Simulation summary

formula, symmetry, system, experiment, method, result
Bi3(TeO6)(BO3), P63, -, -, GGA-PBE, calculated VBM–CBM gap 2.7 eV
Fe3Al2Si3O12, Ia-3d, -, a = 11.526 Å (almandine), rVV10, a 11.656 Å
spinel Tm2CdS4, -, -, a = 11.085 Å (experimental value from ICSD), r²SCAN, a 11.110 Å
Bi2Ge3O9, P63/m, -, volume 14.86 Å³/atom (diffraction), r2SCAN0, V/N 15 A^3/atom
BaCuSF, P4/nmm, on the r2SCAN structure, "band gap 3.2 eV (P4/nmm, 298 K, bulk, undoped)", PBE0, calculated lowest direct bandgap 3.47 eV
α-Nb2C, Pnma, -, -, OFR2, V/N 14 A^3/atom
filled skutterudite LaRu4Sb12, -, -, "C11 167.6 GPa (single crystal, 77 K, ultrasound)", BLYP, rigidity modulus μ of the isotropic aggregate 43.1 GPa; polycrystalline elastic modulus E 109 GPa; polycrystalline Poisson's ratio ν 0.261; c11 154 GPa; c12 37.3 GPa; c13 37.3 GPa
Ce3Al intermetallic, P63/mmc, -, -, r2SCAN+rVV10, atomization energy per atom 4.38 eV/atom